Crystal  Symmetry  measured  Theory  Volume per atom [A^3/atom]
SnGe2Si21  Cmm2  -  GFN1-xTB (tight binding)  23.6
BaSrTi2O6  Fm-3m  -  MS2  12.4
Al10Ga2C3  C2  -  DFT (PBE)  19.6
Ag5Cl3Br2  Immm  -  PET-OMAD-S (machine-learned potential)  21.2
AuAg  R-3m  -  DFT (PBE)  18.0
ScBiO3  R3c  ScBiO3 (C2): volume 13.73 Å³/atom (diffraction)  DFT (PBE)  14.1
MgZnSnO4  Pmc21  -  MACE-MPA-0+D3(BJ) (machine-learned potential)  11.8
ZrHf2TiN4  Cm  -  DFT (PBE)  11.3
AgHg3Li12  Pm-3m  -  PW91  16.6
ordered InP0.5As0.5  P-4m2  -  PBE+D4  27.0
Ba2ZrTiO6  P4/mmm  -  rigid-ion Morse (force field)  13.8
WMoO6  Imma  -  DFT (LDA)  13.6